DFT results

When K2CeAcTe4 (P2/m) is calculated with HSE06 hybrid DFT, the calculated minimum direct band gap is 2.36 eV.

We ran r2SCAN+rVV10 on C14H10BrNO2 (#2) and found that its calculated minimum direct band gap is 3.97 eV.

We ran HSE06 hybrid DFT on Hg4SiSe6 (Cc) and found that its calculated minimum direct band gap is 0.73 eV, its calculated band gap with SOC is 0.65 eV and its calculated Eg^dir (with SOC) is 0.65 eV.

We ran GW (G₀W₀@r2SCAN) on delafossite silver aluminum oxide (#166) and found that its calculated minimum direct band gap is 4.17 eV, its QP weight at the VBM is 0.76, its Z_CBM is 0.79, its calculated band gap with SOC is 2.96 eV and its calculated Eg^dir (with SOC) is 4.14 eV. When it is measured, the band gap is 3.2 eV (3-layer polytype, powder, diffuse reflectance).

When Br1 Cl3 Pa1 (#12) is calculated with HSE06 hybrid DFT, the calculated minimum direct band gap is 3.06 eV.

When Ba2Cd2As3 (C2/m) is calculated with HSE06 hybrid DFT, the calculated minimum direct band gap is 0.68 eV and the calculated band gap with SOC is 0.65 eV.

We ran HSE06 hybrid DFT on Mg2GaVO6 (R3) and found that its calculated minimum direct band gap is 3.66 eV and its calculated band gap with SOC is 3.63 eV.

When Cm2Tc2O7 (#227) is calculated with HSE06 hybrid DFT, the calculated minimum direct band gap is 2.89 eV.

When Bi1 F15 Zr3 (#2) is calculated with HSE06 hybrid DFT, the calculated minimum direct band gap is 7.00 eV, the calculated band gap with SOC is 6.39 eV and the calculated Eg^dir (with SOC) is 6.45 eV.

We ran HSE06 hybrid DFT on Ba3 O4 Sr1 (#65) and found that its calculated minimum direct band gap is 3.39 eV and its calculated band gap with SOC is 3.30 eV.

We ran HSE06 hybrid DFT on Cl6 In1 Sn1 Tb1 (#149) (remark: 4f levels left out) and found that its calculated minimum direct band gap is 4.08 eV, its calculated band gap with SOC is 3.87 eV and its calculated Eg^dir (with SOC) is 4.02 eV.

We ran HSE06 hybrid DFT on potassium octahydridotriborate (#63) and found that its calculated minimum direct band gap is 7.14 eV and its calculated band gap with SOC is 6.99 eV.

When Ge1 K1 Na1 O3 (#33) is calculated with HSE06 hybrid DFT, the calculated minimum direct band gap is 5.01 eV and the calculated band gap with SOC is 5.01 eV.

We ran HSE06 hybrid DFT on Ca1 Na4 P2 (#166) and found that its calculated minimum direct band gap is 1.62 eV and its calculated band gap with SOC is 1.58 eV.

When Cu2ZrTeSe2 (C2/m) is calculated with HSE06 hybrid DFT, the calculated minimum direct band gap is 0.84 eV, the calculated band gap with SOC is 0.46 eV and the calculated Eg^dir (with SOC) is 0.77 eV.

When bismuth orthoniobate (#2) is calculated with GW (G₀W₀@r2SCAN), the calculated minimum direct band gap is 4.17 eV, the QP weight at the VBM is 0.76, the Z_CBM is 0.78, the calculated band gap with SOC is 4.04 eV and the calculated Eg^dir (with SOC) is 4.04 eV. When BiNbO4 (P-1) is measured, the optical gap is 3.36 eV (at an unstated temperature, by diffuse reflectance, on a polycrystal).

When H2 Mn1 Np1 O6 (#2) is calculated with r2SCAN+U, the calculated minimum direct band gap is 1.21 eV and the calculated band gap with SOC is 0.96 eV.

When TlC3H2S (#2) is calculated with HSE06 hybrid DFT, the calculated minimum direct band gap is 2.41 eV, the calculated band gap with SOC is 2.11 eV and the calculated Eg^dir (with SOC) is 2.13 eV.

When dolomite-type barium titanium borate (#148) is calculated with r2SCAN meta-GGA, the calculated minimum direct band gap is 2.93 eV.

We ran HSE06 hybrid DFT on Hg1 O6 Pd2 Pt1 (#65) and found that its calculated minimum direct band gap is 0.32 eV, its calculated band gap with SOC is 0.15 eV and its calculated Eg^dir (with SOC) is 0.15 eV.

When Cs3KAs2O5 (Cm) is calculated with r2SCAN meta-GGA, the calculated minimum direct band gap is 3.03 eV.

When Na1 S6 U1 Y2 (#146) is calculated with HSE06 hybrid DFT, the calculated minimum direct band gap is 2.86 eV.

We ran HSE06 hybrid DFT on CsSrVSe4 (P21/m) and found that its calculated minimum direct band gap is 1.98 eV and its calculated band gap with SOC is 1.85 eV.

We ran HSE06 hybrid DFT on Ag5 F12 In2 (#12) and found that its calculated minimum direct band gap is 1.70 eV.